Computed values

Compound & Space group & System & experimental value & Method & Remark & Result \\
\hline
Al1 N3 Sc2 & - & (001) slab, approximately 13 Å thick, with Y on the outermost Sc sites & - & GGA-PBE & - & calculated electronic band gap 0.18 eV \\
Al1 In1 O3 & P6$_{3}$/mmc & neutral F interstitial (F$_\text{i}$), 30-atom host supercell, chemical potentials taken from the elemental phases & - & SevenNet-l3i5 (machine-learned potential) & - & energy of formation -0.86 eV \\
Ge1 Mg2 O8 Si1 Zn2 & Cm & - & - & GGA-PBE & - & E$_{form}$ -2.10 eV/atom \\
ordered Si$_{0.5}$Sn$_{0.5}$ & F$\bar{4}$3m & - & - & PET-OMAD-S (machine-learned potential) & - & cell volume per atom 26.9 Å³/atom \\
Sb2SeTe2 & R3m & sheet, 1 layer & - & r2SCAN+D3(BJ) & doubtful & E$_{vac}$ − E$_{CBM}$ 4.03 eV \\
C6 Si3 Ta2 V1 & P3m1 & N-for-C substitution (N$_\text{C}$) (next to 3 Si and 1 V), dopant: N, 4.17% & - & r2SCAN+D3(BJ)-ATM & doubtful & cell spin magnetic moment 3.373 μ_B \\
V2ZnAl & P4/mmm & (110) surface, 7.3 Å film & - & GGA-PBEsol & - & surface energy per unit area 2.02 J m-2 \\
TaW3Si8 & Pmmm & neutral Si vacancy (next to 5 Si, 2 Ta and 3 W), 24-atom cell & - & GGA-PBE & - & average nearest-neighbor outward relaxation at the defect site -0.017 Å; displacement d$_{max}$ of the most displaced host atom 0.102 Å \\
Nb2CP & P63/mmc & Ta substituting for Nb, 1 in 16 & - & GGA-PBEsol & - & DOS within ~0.4 eV of E$_{F}$ 0.336 states/eV per atom \\
ordered Hf$_{0.75}$Zr$_{0.25}$O$_{2}$ & I$\bar{4}$2m & neutral vacancy on the O sublattice (V$_\text{O}$) (next to 2 Hf), 24-site supercell & - & GGA-PBE & - & displacement d$_{max}$ of the most displaced host atom 0.117 Å \\
As1 Nb1 & P$\bar{6}$m2 & W-for-Nb substitution (W$_\text{Nb}$), on 1 of 18 sublattice sites & - & GGA-PBE & - & a-axis lattice constant 3.420 Å; lattice parameter c 3.478 Å; mean distance between the dopant and its 6 nearest neighbours 2.608 Å; change in average atomic volume -0.436 % \\
(100) tetragonal MgH$_{2}$ surface & - & thickness t = 15.6 Å & - & HSE & - & calculated electronic band gap 4.33 eV \\
(110) rock-salt BaTe surface & Fm$\bar{3}$m & thickness t = 4.9 Å & - & PET-MAD-S 1.6 (machine-learned potential) & - & surface energy per unit area 0.49 J m-2 \\
(010) As2 Ga1 In2 Sb1 surface & Imm2 & thickness t = 13.1 Å & - & HSE & - & E$_{vac}$ − E$_{CBM}$ 3.87 eV \\
Al6 As4 P1 Sb1 & C222 & - & - & GGA-PBEsol & - & bulk modulus B$_{0}$ 71 GPa \\
MgPb3O4 & I4mm & - & - & rev-vdW-DF2 & - & ρ$_{calc}$ 7.565 g/cm3; ⟨d$_{NN}$⟩ 2.135 Å; a-axis lattice constant 5.693 Å; lattice parameter c 9.616 Å; average bond length from Pb to its 4 closest atoms 2.343 Å; average bond length from Mg to its 4 closest atoms 2.011 Å \\
Ru & - & - & a = 2.704, c = 4.279 Å (293 K, graphical extrapolation from 303 K, X-ray diffraction) & GGA-PBEsol & - & a-axis lattice constant 2.690 Å; lattice parameter c 4.251 Å \\
In2BAs3 & P3m1 & Ge substituting for B, under +3% of biaxial strain in the (0001) plane (on the ordered crystal's own axes), 1 in 4 & - & GGA-PBE & doubtful: the cells may differ in a second way, such as a distortion that only some of them made, so their differences needn't come from the stated change & lattice parameter c 10.06 Å; average distance from the dopant site to its nearest neighbor 2.466 Å; change in average atomic volume 0.651 % \\
(11$\bar{2}$0) Ga1 Mg1 O4 Sc1 surface & R3m & thickness t = 6.7 Å & - & GGA-PBE & - & ⟨d$_{NN}$⟩ 1.940 Å; separation of the film's two opposite outermost atomic planes 5.308 Å; smallest interatomic separation 1.870 Å \\
Hf1 Se1 Te1 & P3m1 & neutral vacancy on the Se sublattice (V$_\text{Se}$) (site 3 of 3), 36-atom host supercell, chemical potentials taken from the elemental phases & - & PET-OMAD-S (machine-learned potential) & doubtful: it includes the strain energy of another functional's geometry & energy of formation 3.68 eV \\
(11$\bar{2}$0) In1 N1 surface & - & thickness t = 5.3 Å & In1 N1 (P63mc): electron affinity = 5.8 eV (approximate) & GGA-PBEsol & - & E$_{vac}$ − E$_{CBM}$ 4.87 eV \\
Ba1 O6 Sr1 Ti2 & R3m & - & - & rigid-ion Morse (force field) & doubtful: the cell and its end members may not have kept one structure & excess enthalpy over a mechanical mixture of R3m BaTiO$_{3}$ and R3m SrTiO$_{3}$ 5.879 meV atom⁻¹ \\
Hf1 Si8 Ti2 Zr1 & Cm & As-for-Si substitution (As$_\text{Si}$) (site 5 of 6), on 1 of 16 sublattice sites & - & r²SCAN & doubtful: it includes the strain energy of another functional's geometry & energy of substitution 0.60 eV \\
ordered Hf$_{0.25}$Zr$_{0.75}$ & P$\bar{6}$m2 & neutral vacancy on the Zr sublattice (V$_\text{Zr}$) (next to 12 Zr), Zr-rich limit, 36-atom supercell & - & LAK & doubtful: it includes the strain energy of another functional's geometry & energy of formation 1.82 eV \\
(10$\bar{1}$0) Co1 F3 surface & R$\bar{3}$c & thickness t = 4.4 Å & - & PBE+U & not the ground state & ionization energy 9.00 eV \\
ordered In$_{0.5}$Ga$_{0.5}$N & Pmc2$_{1}$ & - & In0.5Ga0.5N (alloy, wurtzite, P63mc): band gap = 1.75 eV (film, 295 K, optical absorption) & HSE06@PBE & - & calculated E$_{g}$^dir 1.376 eV \\
InAu7O4 & C2/m & neutral H interstitial, 36-atom cell & - & GGA-PBE & - & displacement d$_{max}$ of the most displaced host atom 0.675 Å \\
(11$\bar{2}$0) ordered Cd$_{0.5}$Zn$_{0.5}$S surface & R3m & thickness t = 8.0 Å & - & GGA-PBE & - & ionization energy 6.05 eV \\
(100) Li1 Sb1 Te2 surface & P$\bar{4}$2$_{1}$m & thickness t = 14.6 Å & - & HSE & - & calculated electronic band gap 0.84 eV \\
CaMoS2Cl & I-4m2 & (100) surface, 7.6 Å film & - & LDA & - & E$_{vac}$ − E$_{CBM}$ 5.05 eV \\
(10$\bar{1}$0) Ag3 As1 Ca3 P2 surface & P$\bar{6}$2m & thickness t = 18.1 Å & - & PET-MAD-S 1.6 (machine-learned potential) & - & surface energy per unit area 1.05 J m-2 \\
Al3 Ga1 In2 N12 Sc4 Y2 & C2 & - & - & B3LYP & - & calculated electronic band gap 3.25 eV \\